{"compound": "Cu2GeTe3", "space_group": "Imm2", "system": "-2% biaxial strain in the (010) plane", "method": "PBEsol", "remark": "without LO-TO splitting", "top zone-centre optical mode [1/cm]": 220}
{"compound": "AgCuIn2Se4", "space_group": "I-4", "system": "+4.5% shear strain between [001] and [100]", "method": "HISS", "calculated direct gap Eg,dir [eV]": 1.278, "total energy per atom referenced to zero strain [meV/atom]": 4.771, "τ [GPa]": 1.302, "experiment": "AgCuIn2Se4 (alloy, I-42d): band gap = 1.14 eV (film, optical absorption)"}
{"compound": "In2Ga2AlSb5", "space_group": "I-4m2", "method": "PET-OMAD-S (machine-learned potential)", "Hill-averaged shear modulus GH [GPa]": 22.91, "E_Hill [GPa]": 58.60, "elastic constant C11 [GPa]": 80.11, "elastic constant C12 [GPa]": 16.54, "elastic constant C13 [GPa]": 34.67, "elastic constant C33 [GPa]": 65.29}
{"compound": "Mo2VTiN2", "space_group": "Imm2", "method": "PET-OMAD-S (machine-learned potential)", "E_f [eV atom⁻¹]": -0.84}
{"compound": "InMg2SbN4", "space_group": "Pmn21", "method": "optB88-vdW", "remark": "doubtful: it includes the strain energy of another functional's geometry", "E_f [eV atom⁻¹]": -0.46}
{"compound": "In2CuAgTe4", "space_group": "I-42m", "system": "+2% biaxial strain in the (001) plane, other dimensions held", "method": "r²SCAN", "total energy per atom referenced to zero strain [meV/atom]": 7.564, "average in-plane stress (tensile positive) [GPa]": 1.799}
{"compound": "LiH", "space_group": "R3m", "system": "-4.5% biaxial strain in the (0001) plane", "method": "PBEsol", "static relative permittivity": 11.4, "experiment": "unstrained LiH (Fm-3m): static permittivity = 12.9 (298 K, 7Li isotope)"}
{"compound": "TiZnO3", "space_group": "Cmc21", "method": "PBEsol", "calculated Eg [eV]": 2.49, "experiment": "TiZnO3 (R-3): band gap = 3.1 eV"}